Simulation summary

## A15 trivanadium silicide (Pm-3n), (210) surface plane
r²SCAN results
surface energy γ: 2.55 J/m2

## BiSc₃Te₂ (R-3m)
r2SCAN+D4, for the best-conducting or the mean polarisation results
remark: above a zero of ε1 at 1.26 eV that is too damped to count
energy ħω_pl of the lowest plasma resonance (highest-conductivity or mean polarisation): 16.25 eV

## ordered CdTe₀.₇₅Se₀.₂₅ (Pmm2)
r2SCAN+rVV10 results
D_calc: 5.74 g/cc
signed distance to the hull of all other phases (positive above): 8 meV atom⁻¹
atomization energy per atom: 2.50 eV/atom

## LuMn₆Ge₆ (P6/mmm)
r²SCAN results
mean atomic volume: 14.3 Å³/atom
observed: volume 14.62 Å³/atom (diffraction)

## Bi₃Te₄ (R-3m)
vdW-DF-cx results
magnetic moment: 0.00 Bohr magnetons per atom

## Ruddlesden–Popper Sr₃Sn₂O₇ (Cmc2₁)
r²SCAN results
D_calc: 5.96 g/cc
signed distance to the hull of all other phases (positive above): 0 meV atom⁻¹
atomization energy per atom: 5.23 eV/atom

## MnCoGa (I4mm)
r2SCAN+DMFT at 600 K with a fixed double counting, paramagnetic, with an assumed rate for phonons results
dc resistivity ρ at T = 600 K (DMFT): 164 μΩ·cm
Seebeck coefficient S at T = 600 K from dynamical mean-field theory: -15.6 μV/K

## Sr₂LaSbO₆ (P2₁/c), wavelength: 193, thickness: 1000, diameter: 30, bias: 2, gap: HSE06, bands: hse06
AMSET (on HSE06's bands) results
μ_n (photodiode): 31.4 cm²/Vs
μ_h (photodiode): 2.0 cm²/Vs

## TiV₆Mo₅ (Cmmm)
r2SCAN+rVV10 results
shear modulus of elasticity: 45 GPa
Young's modulus of elasticity: 126 GPa

## Sc₄GeTe₄ (C2/m), temperature: 300, mass of: Sc, mass: 127.6
Boltzmann equation in r2SCAN+rVV10, with Sc's mass set to 127.6 results
remark: without scattering by electrons
b-axis lattice thermal conductivity at room temperature (BTE, r2SCAN) with the atomic mass of one element changed: 5.60 W/m·K
phonon thermal conductivity in the c direction at room temperature from the BTE with r2SCAN force constants and one element assigned a different mass: 3.48 W/m·K

## AuSb (Fm-3m)
r²SCAN results
calculated energy band gap: 0.00 eV

## ZnSnSbP (Cc)
r2SCAN+rVV10 results
r2SCAN-BTE phonon thermal conductivity at room temperature, maximised over all directions: 13.67 W/m·K

## BaPtZn₂ (Cmcm), (112) surface plane
r²SCAN results
WF: 2.78 eV

## CuZn₂GaTe₄ (I-42m)
PBEsol, with the gap widened to HSE06's results
optical dielectric constant ε_∞ with the gap opened to match HSE06: 8.7
static dielectric constant with the band gap corrected to the HSE06 value: 11.1

## Y₂GeAs (Cmcm), (131) surface plane
r²SCAN results
surface energy γ: 1.05 J/m2

## Na₂Lu₂B₂TeO₁₀ (P2₁/c)
Boltzmann equation in the hybrid HSE06 results
off-diagonal fraction κ_OD/κ_L at room temperature from phonon Boltzmann transport at the HSE06 level: 11.05 %
lattice thermal conductivity anisotropy ratio κ_max/κ_min at room temperature (BTE, HSE06): 1.63
HSE06 Boltzmann-transport lattice thermal conductivity κ_l along the poorest-conducting direction at room temperature: 2.59 W/m·K
mean ratio of phonon linewidth to phonon frequency at room temperature from the Boltzmann equation with HSE06 force constants: 2.52 %
average lattice thermal conductivity at room temperature (HSE06): 3.19 W/m·K